First-principles data

We ran r²SCAN on CuNi<sub>4</sub>O<sub>5</sub> (space group C2/m, #12) and found that its largest atomic moment is 1.57 μB and its magnetisation is 0.00 T. When Li<sub>12</sub>Cu<sub>5</sub>Al<sub>3</sub> (space group P4mm, #99) (no spin) is calculated with GGA-PBE, the formation energy is -0.10 eV/atom. We ran r²SCAN+rVV10 on LiAg<sub>2</sub>TaTe<sub>4</sub> (space group P-42m, #111) and found that its magnetic moment is 0.00 μB/atom. When AgMnCl3 (space group R32) is calculated with r²SCAN+rVV10, the volume is 22.2 Å³/atom. When Ca<sub>2</sub>In<sub>3</sub> (space group P4/mbm, #127) is calculated with r²SCAN, the bulk modulus is 39 GPa. We ran r²SCAN+rVV10 on RbAlF<sub>4</sub> (space group P4/mbm, #127) and found that its formation energy is -3.70 eV/atom. We ran r²SCAN+U on FeUO<sub>4</sub> (space group Pna2<sub>1</sub>, #33) and found that its volume is 12.8 Å³/atom. As measured, FeUO4 (Pbcn) has a volume of 12.42 Å³/atom (diffraction). When W<sub>2</sub>CrB<sub>5</sub> (space group Amm2, #38) is calculated with r²SCAN, the magnetic moment is 0.20 μB/atom. When MgCN2 (space group C2/m) is calculated with r²SCAN, the formation energy is -0.73 eV/atom. In experiments on MgCN2 (R-3m), the formation enthalpy is -61 kcal/mol (298 K). We ran r²SCAN on NaZnSb (space group P63mc) and found that its formation energy is -0.41 eV/atom. When Ti<sub>2</sub>CCl<sub>2</sub> MXene is calculated with rev-vdW-DF2, the density is 3.86 g/cm³, the energy above competing phases is -107 meV/atom and the states at Fermi level is 0.34 per eV per atom. We ran GGA-PBE on TiNb<sub>2</sub>InB<sub>4</sub> (space group P-6m2, #187) and found that its volume is 11.7 Å³/atom.